First-principles data

FeTe2 in P63/mmc
functional: rev-vdW-DF2
average volume per atom: 23.6 Å^3/atom
measured: FeTe2 (Pnnm): volume = 21.44 Å³/atom (diffraction)

fcc copper
functional: LDA
K0: 206 GPa
measured: bulk modulus = 142 GPa (fcc)

ordered GaSe0.75S0.25 in P3m1
functional: GW (G₀W₀@PBE)
theoretical lowest direct band-gap energy E_dir: 1.840 eV

Rh-Cu-Al compound RhCuAl4 in Cmmm, at a pressure of 5 GPa
functional: SevenNet-0 (machine-learned potential)
average volume per atom: 15.8 Å^3/atom

Ca3Tb4Mn4Sn13 in P4/m
functional: PBE
lattice constant a: 11.53 Å
cell length c: 4.563 Å

CdMn2Te3 (cadmium manganese telluride) in P3m1
functional: PBE
E_f: -0.17 eV per atom

Ta-W compound TaW in Cmmm, uniaxial strain ∥ [010]: -3%
functional: r2SCAN
remark: without LO-TO splitting
highest-frequency Γ mode without LO–TO splitting: 195 cm⁻¹

CuCo7O8 (copper cobalt oxide) in R-3m, lattice parameters set to LiCo7O8 values
functional: PBE
largest atomic spin magnetic moment: 2.373 μB

calcium dichloride (CaCl2), ultrathin sheet, uniaxially strained in-plane by +1.5%, normal to a shortest lattice vector
functional: LDA
electron affinity (EA): 2.66 eV

Pb2TiMnO6 (lead titanium manganese oxide) in P4/mmm
functional: PBE
average volume per atom: 12.1 Å^3/atom

Sc2TaNbO8 (scandium tantalum niobium oxide) in P2, under uniaxial strain of +2.4% in the [100] direction, other dimensions fixed
functional: PBEsol
average electron effective mass: 1.88 m0

Zn3SSeTe in Cm, -2.4% uniaxial strain along [010]
functional: PBE
ΔE vs. the undeformed cell: 3.622 meV per atom
axial stress under uniaxial loading (tensile positive): -1.879 GPa

tetragonal barium metatitanate, (001) plane strained biaxially by -1%
functional: GW (G₀W₀@PBE)
theoretical E_gap: 3.42 eV
measured: BaTiO3 (P4mm): band gap = 3.3 eV (n-type)

Sc3YAl2N6 (scandium yttrium aluminum nitride) in Cm
functional: PBE
orientationally averaged effective hole mass (harmonic average): 0.664 m0

Sn8S3Se3Te2 in Pm, -3% uniaxial strain along [100]
functional: optB88-vdW
ΔE vs. the undeformed cell: 1.478 meV per atom
axial stress under uniaxial loading (tensile positive): -0.527 GPa

Hf2Si3N5 in I4/mmm
functional: PET-OMat-S (machine-learned potential)
remark: without LO-TO splitting
highest-frequency Γ mode without LO–TO splitting: 737 cm⁻¹

Mg5ZnSe6 in P4/mmm
functional: MACE-MPA-0 (machine-learned potential)
E_f: -1.11 eV per atom

Mo-Pt-Ag-Al compound Mo12Pt2AgAl in P2/m, (010) plane strained biaxially by -2%
functional: PBE
longest Al–X distance (X = first-shell neighbor): 2.809 Å
strain along the (010) plane normal: 1.305 %

ordered Sn0.25Si0.75O2 in P3, lattice parameters set to GeSi3O8 values
functional: PBE
orientationally averaged effective hole mass (harmonic average): 2.339 m0

ordered Ta0.25Nb0.75P in Pm
functional: r2SCAN
density of states within about 0.2 eV of the Fermi energy: 0.621 states/eV per atom

yttrium triiodide (YI3), ultrathin sheet, lattice parameters set to SbI3 values
functional: HSE06
theoretical lowest direct band-gap energy E_dir: 4.168 eV

Fe-Ni-Hg compound Fe3Ni4Hg in Pmmm, (001) plane strained biaxially by -0.8%
functional: vdW-DF-cx
magnetic moment per atom: 1.30 μB/atom

GaSBr, ultrathin sheet
functional: HSE06
electron affinity (EA): 4.49 eV

Ti-Li-Al compound TiLi2Al in Fm-3m
functional: PBEsol
K0: 62 GPa